We ran DFT-r2SCAN on IrTiGe (110) (Ima2, no. 46) and found that its ΔE_F* (r2SCAN) is -2.366 eV.
We ran DFT-r2SCAN on SnRh$_{2}$K (P6$_{3}$/mmc, no. 194) and found that its crystallographic density D$_{x}$ is 5.59 g/cc, its energy relative to competing phases is 235 meV/atom, its cohesive energy E$_{c}$ is 3.80 eV atom⁻¹ and its electronic density of states at the Fermi level N(E$_{F}$) is 0.79 per eV per atom.
We ran DFT-r2SCAN on Ir$_{17}$TcMg$_{36}$ (P4/mmm, no. 123) and found that its largest atom-resolved magnetic moment is 2.00 μB, its magnetic polarization J is 0.00 T, its Fermi-level spin polarization magnitude is 0.00 % and its min(E$_{non}$-FM) − E$_{FM}$ is -14 meV per magnetic atom.
We ran DFT-r2SCAN on CuMg$_{2}$Gd (Cmcm, no. 63) and found that its compression modulus is 55 GPa.
We ran DFT-r2SCAN on As$_{2}$Te$_{2}$S (R-3m, no. 166) and found that its compression modulus is 26 GPa.
When strontium iron niobate (I4/m, no. 87) is calculated with r2SCAN+U, the formation enthalpy is -2.95 eV atom⁻¹.
We ran DFT-r2SCAN on PtZrGe$_{2}$ (P4/nmm, no. 129) and found that its volume is 17.4 Å³/atom.
We ran DFT-HSE06 on baddeleyite-type niobium oxynitride (P2$_{1}$/c, no. 14) and found that its volume is 10.6 Å³/atom. In the lab, it shows a volume of 10.65 Å³/atom (diffraction).
When tetragonal CeMn₂Ge₄O₁₂ (P4/nbm, no. 125) is calculated with r2SCAN+U, the calculated E$_{gap}$ is 0.63 eV.
We ran DFT-r2SCAN on zinc oxide (F-43m, no. 216) (remark: no self-trapped carrier was found) and found that its hole self-trapping energy is 0.00 eV.
When ZnCu$_{2}$Gd (P6$_{3}$/mmc, no. 194) is calculated with DFT-r2SCAN, the formation enthalpy is -0.24 eV atom⁻¹.
When Sn$_{5}$GaNiY$_{2}$ (Amm2, no. 38) is calculated with DFT-r2SCAN, the magnetic moment per atom is 0.00 μB per atom.